Q: What does r²SCAN give for YCu₅Si₃ (space group Pnma)?
A: The weighted surface energy of the Wulff shape is 1.362 J m-2, the particle flatness (Wulff model) is 1.05, the elongation of the Wulff polyhedron is 1.04, the sphericity of the Wulff shape is 0.95 and the 5 nm particle formation energy is -0.178 eV per atom.

Q: What does PBEsol give for the (105) Sc₃As₂Se surface (space group Immm)?
A: The electron work function is 3.58 eV.

Task: estimate the r²SCAN result for the (100) surface of HfTiN (space group Cmmm).
Answer: r²SCAN ΔE_ads(F) -3.296 eV

Task: estimate the r²SCAN result for the (11-1) surface of PbTi7O16 (space group P1).
Answer: surface formation energy 1.00 J m-2

Q: What does r2SCAN+rVV10, against HSE06's band edges give for an interstitial P atom (Pᵢ) in Zn₃TeSe₂ (space group Cc)?
A: The acceptor charge transition level referenced to the VBM is 1.44 eV.

Task: estimate the r²SCAN result for Ag16Hg8Ge7RuO32 (space group P1).
Answer: theoretical density 7.71 g/cm^3, decomposition energy ΔEd (compound minus competing phases) 79 meV/atom, crystal binding energy relative to isolated atoms 3.46 eV per atom and DOS at EF 0.04 per eV per atom

Task: estimate the the study of a defect (r2SCAN, along one configuration coordinate) result for Ta-site Tc (Tc_Ta) in Li₂TaNbO₆ (space group R3).
Answer: full width at half maximum of the defect emission at 300 K 0.66 eV and defect electron-phonon coupling strength (Huang-Rhys S) 11.0

Q: What does HSE06 give for MgSnO₃ (space group Cmcm)?
A: The theoretical direct band gap is 3.84 eV and the theoretical energy gap including spin-orbit interaction is 3.77 eV.
In experiments on MgSnO3 (phase not stated), the optical gap is 3.38 eV (film, direct allowed, spray-deposited from 1:1 Mg:Sn solution, annealed at 500 C, Tauc plot).

Q: What does HSE06 give for AgCu₂SbSe₄ (space group I4̄2m)?
A: The magnetic moment is 0.00 Bohr magnetons per atom.

Task: estimate the r2SCAN+rVV10 result for BaSb2B2O7 (space group R32).
Answer: E_f -2.31 eV per atom

Task: estimate the r²SCAN result for NbMnGe (space group P6̄2m).
Answer: mean atomic volume 15.4 A^3/atom
Measurements on it find a volume of 14.94 Å³/atom (diffraction).

Q: What does r²SCAN give for the (001) surface of Ce2Ni5C3 (space group P4/mbm) (remark: on the Ni4C3 side of (001), next to Ni)?
A: The r²SCAN barrier height ΔE‡ for dissociating adsorbed H₂ is 0.01 eV, the dissociative chemisorption energy of H₂ with fragments on neighbouring sites at the r²SCAN level is -0.40 eV and the r2SCAN saddle-point energy for H₂ dissociation is -0.16 eV.